First-principles data

In the lab, C24H16S2 (P21/c) shows a = 6.148, b = 7.535 Å (single crystal, 293 K, single-crystal X-ray diffraction, on the paper's own axes). When C24H16S2 (P21/c) (at 2 GPa) is calculated with HSE06+D3, the lattice constant a is 5.850 Å, the lattice constant b is 7.110 Å, the lattice constant c is 18.30 Å, the density is 1.651 g/cm³, the mean distance to the nearest neighbour is 1.199 Å and the shortest distance from C to its first shell of neighbours is 1.081 Å.

We ran HSE on RbTaP2O8 (C2/m) and found that its lattice constant a is 8.770 Å, its lattice constant b is 5.219 Å, its lattice constant c is 8.593 Å, its density is 3.856 g/cm³, its mean distance to the nearest neighbour is 1.682 Å and its β of the conventional cell is 92.32 °.

We ran r²SCAN on Al3N2As (I-4m2) and found that its lattice constant a is 3.433 Å, its lattice constant c is 13.91 Å, its density is 3.725 g/cm³, its mean distance to the nearest neighbour is 2.020 Å, its shortest distance from As to its first shell of neighbours is 2.337 Å and its longest distance from As to its first shell of neighbours is 2.337 Å.

We ran r²SCAN on Ta3Nb2C5 (Immm) (biaxially strained by +1.5% in the (010) plane) and found that its lattice constant a is 3.205 Å, its lattice constant b is 4.454 Å, its lattice constant c is 16.04 Å, its density is 11.44 g/cm³, its mean distance to the nearest neighbour is 2.227 Å and its shortest distance from Nb to its first shell of neighbours is 2.227 Å.

We ran r²SCAN on ScZr7 (Immm) and found that its lattice constant a is 3.170 Å, its lattice constant b is 9.915 Å, its lattice constant c is 11.97 Å, its density is 6.032 g/cm³ and its mean distance to the nearest neighbour is 3.008 Å.

Measurements on Sn2Cu5S7 (C2) find a = 12.058, b = 5.406, c = 8.503 Å (293 K, synchrotron powder diffraction, on the paper's own axes). We ran r²SCAN on Sn2Cu5S7 (C2) and found that its lattice constant a is 12.04 Å, its lattice constant b is 5.389 Å, its lattice constant c is 8.501 Å, its density is 4.740 g/cm³, its mean distance to the nearest neighbour is 2.303 Å and its β of the conventional cell is 98.10 °.

Measurements on unstrained Mo5Ge3 (W5Si3 type, I4/mcm) find a = 9.837, c = 4.973 Å. When Mo5Ge3 (I4/mcm) (+0.75% uniaxial strain parallel to [001]) is calculated with r²SCAN, the lattice constant a is 9.829 Å, the lattice constant c is 4.996 Å, the density is 9.601 g/cm³, the mean distance to the nearest neighbour is 2.559 Å, the shortest distance from Ge to its first shell of neighbours is 2.498 Å and the longest distance from Ge to its first shell of neighbours is 2.836 Å.

When Cl (Cmce) is measured, a = 6.145, b = 4.395, c = 8.154 Å (22 K, diffraction, on the paper's own axes). We ran HSE06+D3 on Cl (Cmce) (remark: doubtful: two programs disagree under rev-vdW-DF2) and found that its lattice constant a is 6.729 Å.

When SnSiAs2 (I-42d) is calculated with r²SCAN, the lattice constant a is 6.797 Å, the lattice constant c is 8.428 Å, the density is 5.060 g/cm³ and the mean distance to the nearest neighbour is 2.504 Å.

When Cr5Ga2C3 (R-3m) is calculated with r²SCAN, the lattice constant a is 2.870 Å, the lattice constant c is 44.13 Å, the density is 6.891 g/cm³, the mean distance to the nearest neighbour is 2.090 Å, the shortest distance from C to its first shell of neighbours is 1.929 Å and the longest distance from C to its first shell of neighbours is 2.053 Å.

We ran r²SCAN on PbCd2Se2Te (Immm) and found that its lattice constant a is 4.173 Å, its lattice constant b is 6.218 Å, its lattice constant c is 12.53 Å, its density is 7.328 g/cm³ and its mean distance to the nearest neighbour is 2.863 Å.

We ran r²SCAN on Ag3Cu2F7 (I4/mmm) (at 16 GPa) and found that its lattice constant a is 3.771 Å, its lattice constant c is 19.14 Å, its density is 7.121 g/cm³, its mean distance to the nearest neighbour is 2.009 Å and its mean distance from the Cu site to its 6 nearest neighbours is 1.905 Å.

When LuBiO2 (R-3m) (-0.75% uniaxial strain parallel to [0001]) is calculated with r²SCAN, the lattice constant a is 3.442 Å, the lattice constant c is 20.56 Å, the density is 9.825 g/cm³, the mean distance to the nearest neighbour is 2.280 Å, the shortest distance from O to its first shell of neighbours is 2.248 Å and the longest distance from O to its first shell of neighbours is 2.376 Å.

We ran GGA-PBEsol on RhCo5Ir3 (Imm2) (remark: doubtful) and found that its lattice constant a is 3.588 Å, its lattice constant b is 7.810 Å, its lattice constant c is 7.632 Å, its density is 15.13 g/cm³ and its mean distance to the nearest neighbour is 2.508 Å.

We ran r²SCAN on TiCo4Al3 (I4/mmm) (at 9 GPa) and found that its lattice constant a is 3.985 Å, its lattice constant c is 11.32 Å, its density is 6.735 g/cm³ and its mean distance to the nearest neighbour is 2.431 Å.

When Mn3IrRhSe8 (Cm) (at 1 GPa) is calculated with GGA-PBEsol (remark: not the ground state), the lattice constant a is 12.23 Å, the lattice constant b is 7.174 Å, the lattice constant c is 6.121 Å, the density is 7.044 g/cm³, the mean distance to the nearest neighbour is 2.464 Å and the shortest distance from Ir to its first shell of neighbours is 2.471 Å.